Calculated properties

Measurements on Cu2TiAl (Fm-3m) find a volume of 13.66 Å³/atom (diffraction). GGA-PBE predicts that Heusler Cu$_2$TiAl has a mean atomic volume of 13.7 Å³ per atom.
r²SCAN gives Sr$_2$ScIrO$_6$ double perovskite a mean atomic volume of 12.7 Å³ per atom.
When SrI2 (Pbca) is measured, the volume is 41.18 Å³/atom (diffraction). r2SCAN+rVV10 gives strontium iodide [R$\bar{3}$, #148] a mean atomic volume of 51.9 Å³ per atom.
r²SCAN gives Al$_2$IrO$_6$ [P$\bar{3}$1m, #162] a mean atomic volume of 9.2 Å³ per atom.
Experiment gives CeIrSi (P213) a volume of 20.75 Å³/atom (diffraction). r²SCAN gives CeIrSi [Pnma, #62] a mean atomic volume of 18.9 Å³ per atom.
GGA-PBE predicts that Cs$_2$Li$_2$SnSe$_4$ [Ibam, #72] has a mean atomic volume of 31.8 Å³ per atom.
r2SCAN+U gives Ca3Fe2O5Br2 [I4/mmm] a mean atomic volume of 16.1 Å³ per atom.
r2SCAN+U gives aluminum vanadate [I$\bar{4}$, #82] a mean atomic volume of 20.2 Å³ per atom.